Simulation summary

1. MnNa2S4Ti (P2/m, monoclinic), iron atom occupying a manganese lattice site (Fe_Mn), substituted fraction x = 1/4: r2SCAN meta-GGA density of states within about 0.4 eV of the Fermi level 0.258 states/eV per atom, largest spin moment on one atom 4.287 μB
2. Co10Ni5Pt (Immm, orthorhombic): DFT (PBEsol) density of states within about 0.4 eV of the Fermi level 1.108 states/eV per atom, spin polarisation near the Fermi level -64.27 %, largest spin moment on one atom 1.683 μB, energy of mixing from Co5Pt3 and Co5Ni3 in the Cmmm structure 0.766 meV/atom
3. Zr3Te2 (I4/mmm), Br substituting for Te, 1 in 10: DFT-LDA density of states within about 0.4 eV of the Fermi level 0.720 states/eV per atom
4. LaSF (P-6m2), (11-20) surface, 8.2 Å film: HSE06 hybrid DFT theoretical smallest direct gap 3.010 eV; vs experimental value: bulk LaSF (P4/nmm): band gap 2.71 eV (powder, diffuse reflectance)
5. MoV4 (R-3m, rhombohedral), (0001) surface plane, 17.4 Å thin film: vdW-DF2 (remark: doubtful: it includes the strain energy of another functional's geometry) surface energy 2.8 J/m2
6. InMg7 (Fm-3m, cubic), lead atom occupying an indium lattice site (Pb_In), substituted fraction x = 1/8: HSE06 hybrid DFT (remark: doubtful) substitution energy 0.1 eV
7. AlN3Ti4 (P6_3/mmc, hexagonal): DFT-LDA (remark: doubtful: it includes the strain energy of another functional's geometry) energy of formation -1.8 eV/atom
8. Ge2La2NSc2 (I4/mmm, tetragonal): r2SCAN meta-GGA lattice constant a 4.401 Å, lattice constant c 16.01 Å